Within r2SCAN+D3(BJ)-ATM, BaNb2O6 in Pbam is found to have an electron effective mass m* of 1.07 m0. Within DFT-r2SCAN, ordered Na0.75Li0.25H3Si2O6 in P1 is found to have an electron effective mass m* of 0.50 m0. Within DFT-PBEsol, ordered NaIn0.5Ga0.5S2 in I-4 is found to have an electron effective mass m* of 0.27 m0. Within vdW-DF2, C1 I2 Y2 in R-3m is found to have an electron effective mass m* of 0.49 m0. Na5HClF3 in Cm was studied in DFT-r2SCAN, where its electron effective mass m* equals 0.70 m0. Within DFT-r2SCAN, Cs3RbSr4Sb4 in I4mm is found to have an electron effective mass m* of 0.25 m0. NaAlSe2 in I-42d was studied in DFT-r2SCAN, where its electron effective mass m* equals 0.24 m0. Within mBJ, chalcopyrite CdGeAs2 in I-42d is found to have an electron effective mass m* of 0.05 m0. In the lab, it shows an electron mass of 0.02 m_e.